Calculated properties

Ta3Nb2VN6 in No. 6, -2% (100) biaxial strain
functional: DFT (PBE)
largest Nb–ligand distance in the first coordination shell: 2.309 angstrom
out-of-plane strain ε⊥ for the (100) orientation: 1.235 %

WO3 in Pm-3m
functional: GW (G₀W₀@PBEsol)
calculated smallest direct gap: 2.263 eV
experiment: WO3 (P21/c): smallest direct gap = 3.5 eV (direct optical gap, photoelectrochemical)

ScV2N2Br in No. 187, uniaxial strain ε = +1.5% along [1-100]
functional: optB88-vdW
cell volume per atom: 13.3 Å³ per atom

NbW4MoC6 in No. 187
functional: DFT (PBEsol)
density of states N(E) averaged over approximately EF ± 0.4 eV: 0.268 states/eV per atom

PdAu4Cu3Sn4 in No. 12, uniaxial strain ε = -1.6% along [010]
functional: DFT (PBE)
cell volume per atom: 18.9 Å³ per atom

HfCo6Ge6 in P6/mmm, -1.2% biaxial strain in the (0001) plane
functional: DFT (PBEsol)
out-of-plane strain ε⊥ for the (0001) orientation: 0.628 %

Zr4Ge3Sn in No. 156, +2.4% (0001) biaxial strain
functional: DFT (PBEsol)
cell volume per atom: 21.9 Å³ per atom

loellingite iron diarsenide
functional: DFT (PBEsol)
cell volume per atom: 14.7 Å³ per atom
experiment: volume = 15.23 Å³/atom (diffraction)

NiCu3 in No. 47
functional: MEAM (force field)
cell volume per atom: 11.6 Å³ per atom

MgZnO2 in No. 166, uniaxial strain ε = +2% along [0001]
functional: r2SCAN meta-GGA
E_strained − E_unstrained: 3.530 meV atom⁻¹
tension-positive uniaxial stress: 6.020 GPa

Na2NbOsO6 in No. 148
functional: DFT (PBE)
density of states N(E) averaged over approximately EF ± 0.2 eV: 0.415 states/eV per atom

IrRu3Si4 in No. 6
functional: DFT-LDA
cell volume per atom: 13.3 Å³ per atom

MgCdTe2 in Cm
functional: HSE06@PBE
calculated electronic band gap: 2.07 eV

MoSSe in P3m1, +1.5% biaxial strain in the (0001) plane, other dimensions held
functional: HSE06@PBE
calculated smallest direct gap: 1.142 eV

CdZnF4 in No. 65, uniaxial strain ε = -1% along [100]
functional: GW (G₀W₀@PBE)
calculated smallest direct gap: 6.123 eV

MnCu2 in Pnma, +1.5% uniaxial strain along [100]
functional: DFT (PBE)
magnetic moment per atom: 0.00 μB/atom

ScZn3 in P63/mmc
functional: DFT (PBE)
density of states N(E) averaged over approximately EF ± 0.2 eV: 0.501 states/eV per atom

8H-carborundum, uniaxial strain ε = +0.75% along [11-20]
functional: DFT (PBE)
lattice parameter a: 3.098 angstrom
c-axis length: 20.23 angstrom
ρ_calc: 3.154 g cm⁻³
mean nearest-neighbor separation: 1.896 angstrom
shortest bond length from Si to its first coordination sphere: 1.895 angstrom
largest Si–ligand distance in the first coordination shell: 1.904 angstrom
experiment: unstrained SiC (4-layer polytype, P63mc): density = 3.21 g/cm³ (ceramic, sintered, mixed 4H/6H, powder with 0.6 wt% O); unstrained SiC (8H, P63mc): a = 3.079, c = 20.147 Å

AgCuNiBi in No. 216
functional: DFT (PBE)
ρ_calc: 10.51 g cm⁻³
mean nearest-neighbor separation: 2.825 angstrom
lattice parameter a: 6.523 angstrom
average distance from the Bi site to its 8 nearest neighbors: 2.825 angstrom

NdNi2Bi2 in No. 129
functional: DFT (PBE)
lattice parameter a: 4.647 angstrom
c-axis length: 10.20 angstrom

PbZn3SeSTe2 in No. 8, constrained to the CdZn3SeSTe2 lattice
functional: DFT (PBE)
mean nearest-neighbor separation: 2.501 angstrom
average distance from the Pb site to its 4 nearest neighbors: 2.900 angstrom

PbZrO3 in Pnma
functional: SevenNet-l3i5 (machine-learned potential)
relative energy vs. the Amm2 polymorph: 1.22 meV atom⁻¹

MgScS2I in No. 119, constrained to the MgScSe2I lattice
functional: DFT (PBEsol)
calculated electronic band gap: 1.85 eV

V3Fe3Sn2 in No. 187, uniaxial strain ε = +3% along [0001]
functional: PET-OMat-S (machine-learned potential)
cell volume per atom: 14.9 Å³ per atom

InGa5P3Sb3 in Cm
functional: rSCAN
remark: doubtful: it includes the strain energy of another functional's geometry
heat of formation: -0.28 eV/atom

Ge4SSe3 in Pm, +1% biaxial strain in the (001) plane, other dimensions held
functional: GW (G₀W₀@PBE)
calculated smallest direct gap: 1.409 eV

GeSi15 in No. 156, sheared by +2.4% between the [0001] and [11-20] axes
functional: HSE06@PBE
calculated electronic band gap: 0.89 eV

Si2GeO6 in No. 5, uniaxial strain ε = +1.5% along [100]
functional: PBE0@PBE
calculated electronic band gap: 7.23 eV

SnSiO4 in No. 9, [010] axis strained by +2.4%, remaining dimensions unchanged
functional: LAK
remark: doubtful
hole conductivity effective mass (directional harmonic mean): 3.686 m_e

SiGe in P63/mmc
functional: DFT (PBEsol)
calculated smallest direct gap: 0.654 eV

cubic zinc monosulfide
functional: HSE06 hybrid DFT
calculated electronic band gap: 3.31 eV
experiment: band gap = 3.54 eV (sphalerite, 298 K)

SrMgF4 in Cmc21, +1% biaxial strain in the (001) plane
functional: DFT (PBE)
remark: doubtful
hole conductivity effective mass (directional harmonic mean): 8.751 m_e